According to r²SCAN+SOC, Ti6Sc2N (P-3m1) has a volume of 17.2 Å³ per atom.
At the revTPSS level, Mo₄SSe₃Te₄ (Cm, #8) shows a calculated lowest direct band-gap energy E_dir of 1.024 eV.
At the vdW-DF2 level, La₃Mn₂N₃P₂ (I4/mmm, #139) shows a calculated electronic band gap of 0.00 eV.
According to DFT (LDA), MnFeNi₄Ga₂ (P4/mmm, #123) (remark: without LO-TO splitting) has a top zone-centre optical mode of 297 cm-1.
At the MACE-MPA-0 (machine-learned potential) level, Sc₄Mn₂Fe₂Si₃Ge (Pm, #6) (-3% (010) biaxial strain) (remark: doubtful: it relaxed to a cell whose proportions differ from the given one's by over 8%) shows a volume of 15.0 Å³ per atom.
At the rigid-ion Morse (force field) level, Zn₆TiO₈ (Fm-3m, #225) shows a longitudinal wave velocity of the polycrystalline aggregate of 6.548 km/s, a speed of sound (shear waves, polycrystal) of 3.740 km/s and a Debye temperature from elastic constants of 576.4 K.
According to DFT-HSE06, zircon-type scandium vanadate (I4₁/amd, #141) (under uniaxial strain of -2.4% in the [001] direction) has a volume of 11.6 Å³ per atom. In experiments on unstrained ScVO4 (I41/amd), the volume is 11.72 Å³/atom (diffraction).
According to DFT-HSE06, K2SI3Br3 (Fmm2) (+2.4% biaxial strain in the (001) plane) has a calculated lowest direct band-gap energy E_dir of 1.856 eV.
According to BEEF-vdW, Ni₁₀AlGaAs₂ (I4/mmm, #139) (remark: doubtful: the average over energy may be far from the value at the Fermi level itself, and can even change the other way) has an electronic density of states near the Fermi level (within about 0.4 eV) of 0.462 states/eV per atom.
According to MS1, InAl₅As₃P₃ (P3m1, #156) has a hole effective mass (harmonic mean over directions) of 0.297 m0.
At the RPA@r²SCAN level, Sc₃PtAu₂ (P4/mmm, #123) shows an E_form of -0.95 eV atom⁻¹.
At the TPSS level, TiIr (P4/mmm) (-0.8% uniaxial strain along [001]) shows a volume of 14.8 Å³ per atom. As measured, unstrained TiIr (P4/mmm) has a volume of 14.74 Å³/atom (diffraction).
According to DFT-HSE06, Na2UF8 (I4/mmm) (+1.2% biaxial strain in the (001) plane) has a calculated electronic band gap of 4.89 eV.
According to DFT-HSE06, Pb2Cd2SnSe5 (R-3m) (R-3m order with 25% unlike pairs) (remark: doubtful: it includes the strain energy of another functional's geometry) has a relative energy vs. the R-3m ordering with 0% heteroatomic pairs of 0.365 meV atom⁻¹.
According to DFT-PBEsol, TaPd₆Bi (P4/mmm, #123) has a single-crystal elastic constant C33 of 228.3 GPa, a single-crystal elastic constant C44 of 40.17 GPa, a Poisson's ratio (Voigt–Reuss–Hill average) of 0.366, a longitudinal wave velocity of the polycrystalline aggregate of 4.288 km/s, a speed of sound (shear waves, polycrystal) of 1.971 km/s and a Debye temperature from elastic constants of 262.6 K.
According to mBEEF, LaCoGe (P4/nmm) (-0.75% biaxial strain in the (001) plane) has a calculated electronic band gap of 0.00 eV.
At the DFT-PBEsol level, TiNbMo₅ (Fmm2, #42) (under uniaxial strain of +1% in the [010] direction) shows an electronic density of states near the Fermi level (within about 0.2 eV) of 0.813 states/eV per atom, a strain energy per atom of 1.134 meV atom⁻¹ and a σ (uniaxial, tension positive) of 2.445 GPa.
At the HSE06+BSE level, Ba₂N₆BrF (Pm, #6) shows a binding energy of the lowest Q = 0 exciton of 2.431 eV and a refractive index at 589 nm including excitonic effects of 1.863.
According to PET-OMat-S (machine-learned potential), TaVW₂C₃ (R3m, #160) has a volume of 11.3 Å³ per atom.
At the DFT-r2SCAN level, Au₃In₂ (Fddd, #70) shows an E_form of -0.15 eV atom⁻¹.
According to DFT-PBEsol, Ti₃Ni₃PtBi₄ (Cm, #8) (remark: doubtful: the gap is so narrow that the bands may be inverted) has a hole effective mass (harmonic mean over directions) of 0.727 m0.
According to rMS-RPBEl, Rb2TiF5 (P4/mmm) has a net magnetic moment μ of 0.12 μB per atom.
At the DFT-HSE06 level, NbIrCu₄ (F-43m, #216) shows a bulk elastic modulus of 210 GPa.
According to PET-OMAD-S (machine-learned potential), K₂In (P6/mmm, #191) has a single-crystal elastic constant C44 of 4.20 GPa, a Poisson's ratio (Voigt–Reuss–Hill average) of 0.259, a longitudinal wave velocity of the polycrystalline aggregate of 2.546 km/s, a speed of sound (shear waves, polycrystal) of 1.451 km/s and a Debye temperature from elastic constants of 142.5 K.